First-principles data

GGA-PBE run on SnGe2SiO8 (No. 3) finished: calculated bandgap = 2.27 eV
GGA-PBEsol run on HfTiGe2Si2(1 0 0) slab (No. 5), d_slab = 4.3 Å finished: DOS near E_F (about ±0.2 eV) = 0.663 states/eV per atom
r²SCAN run on orthorhombic ruthenium diboride finished: DOS near E_F (about ±0.4 eV) = 0.216 states/eV per atom
GGA-PBE run on NiAl2 (No. 11) finished: E_form = -0.31 eV atom⁻¹
GGA-PBE run on HfZrO4 (Pc), neutral O vacancy (site 3 of 4), 24-atom cell, from the pure elements finished: defect formation energy = 6.04 eV
HSE run on Y2ScGaN4(11-20) slab (No. 160), d_slab = 8.2 Å finished: calculated lowest direct bandgap = 1.673 eV
GGA-PBE run on zinc tungsten oxide (No. 13) finished: V/N = 11.4 Å³/atom [experimental value: volume = 11.03 Å³/atom (diffraction)]
r²SCAN run on 1T-HfS2 (P-3m1), sheet, 2 layers finished: ionization potential (IP) = 6.64 eV
GGA-PBEsol run on ZrCuSiAs(1 0 0) slab (No. 129), d_slab = 5.5 Å (remark: doubtful: the k-mesh, or the interpolation on it, may be too coarse) finished: DOS near E_F (about ±0.2 eV) = 0.605 states/eV per atom
HSE run on GeSb2SeTe3 (No. 160), 2D form, 1L (remark: doubtful) finished: ionization potential (IP) = 4.46 eV
MACE-MPA-0 (machine-learned potential) run on GaAl2As3 (No. 156), neutral native Ga interstitial (Ga_i), 24-atom supercell, referenced to the pure elements finished: defect formation energy = 2.13 eV
GGA-PBEsol run on Li2Au5 (No. 12) finished: DOS near E_F (about ±0.2 eV) = 0.279 states/eV per atom